At the LDA level, monoclinic MnPdSeS₃ (Cm, #8) shows a magnetization M of 0.4 μB per atom.
According to PET-OMat-S (machine-learned potential), tetragonal V₄Co₅Sb₅ (I-4, #82) has a bulk modulus B0 of 123 GPa.
According to HSE06, tetragonal Sr₂Sc₂O₅ (P4/mmm, #123) (uniaxially strained by -3% along [100], zero transverse strain) has a computed band-gap energy of 3.5 eV.
At the r2SCAN level, orthorhombic Ga₆AlPSb₆ (Imm2, #44) shows a reciprocal of the direction-averaged inverse hole effective mass of 0.195 m_e.
According to PET-OMat-S (machine-learned potential), orthorhombic CsPbBr₃ (Cmcm, #63) (uniaxial strain ε = -1% along [100]) has an energy relative to the unstrained structure of 0.272 meV/atom and a uniaxial normal stress (compression negative) of -0.211 GPa.
According to PBEsol+U, tetragonal TiVF₆ (I4/mmm, #139) has a magnetization M of 0.0 μB per atom.
According to WC, tetragonal TaTi (P4/nmm, #129) ((100) plane strained biaxially by +3%) has a computed band-gap energy of 0.0 eV.
At the LC-ωPBE level, tetragonal Cu₃Sc₃SiSe₈ (P-4, #81) (with the lattice vectors of Cu₃Ga₃SiSe₈) shows a computed lowest direct bandgap of 7.758 eV.
At the SevenNet-0+D3(BJ) (machine-learned potential) level, monoclinic C₂₀H₁₈ (C2, #5) shows a cell volume per atom of 9 Å^3/atom. Experimentally, it has a volume of 9.16 Å³/atom (130 K, diffraction).
According to r2SCAN+rVV10, rhombohedral Mg₃Ni₂In₂ (R-3m, #166) has a cell volume per atom of 17 Å^3/atom.
According to SevenNet-l3i5 (machine-learned potential), trigonal PdAuSn₂ (P-3m1, #164) (at a pressure of 2 GPa) has a G_Hill of 17.23 GPa, an E_VRH of 48.70 GPa, an elastic stiffness c11 of 110.7 GPa, an elastic stiffness c12 of 90.86 GPa, an elastic stiffness c13 of 75.41 GPa and an elastic stiffness c33 of 133.6 GPa.
According to HSE06, orthorhombic Na₂PbI₄ (Imma, #74) (ordered, space group Imma, 62% unlike pairs) has a cell volume per atom of 39 Å^3/atom.
At the PBEsol+D3(BJ) level, tetragonal NaBSe₂ (I-42d, #122) shows a cell volume per atom of 19 Å^3/atom.
According to r2SCAN, monoclinic PtPdV₆Si₄ (Pm, #6) has a d_min(Pd–first shell) of 2.486 angstrom and a longest Pd bond length in the first coordination shell of 2.956 angstrom.
At the PBEsol level, tetragonal TiMo₅Ir₂ (P-4m2, #115) (uniaxial strain ε = +3% along [100]) shows a computed band-gap energy of 0.0 eV.
According to PET-OMat-S (machine-learned potential), Ti5In3 (Cmmm) has a ΔEf of -0.1 eV/atom.